ScCd3 (P63/mmc): calculated and measured properties

Volume. Experiment gives 21.05 Å³/atom (diffraction). Calculations give 21.74 Å³/atom with SevenNet-0 (machine-learned potential), 20.47 Å³/atom with GGA-PBEsol, 20.74 Å³/atom with r2SCAN+rVV10, 21.81 Å³/atom with SevenNet-l3i5 (machine-learned potential), 21.76 Å³/atom with GGA-PBE, 21.1 Å³/atom with r²SCAN and 21.73 Å³/atom with PET-OMat-S (machine-learned potential).

Lattice constant c. Measurements give 4.853 Å (diffraction). Calculations give 4.895 Å with GGA-PBE, 4.844 Å with r²SCAN and 4.806 Å with GGA-PBEsol.

Lattice constant a. Measurements give 6.33 Å (Ni3Sn type). Calculations give 6.35 Å with r²SCAN, 6.277 Å with GGA-PBEsol and 6.397 Å with GGA-PBE.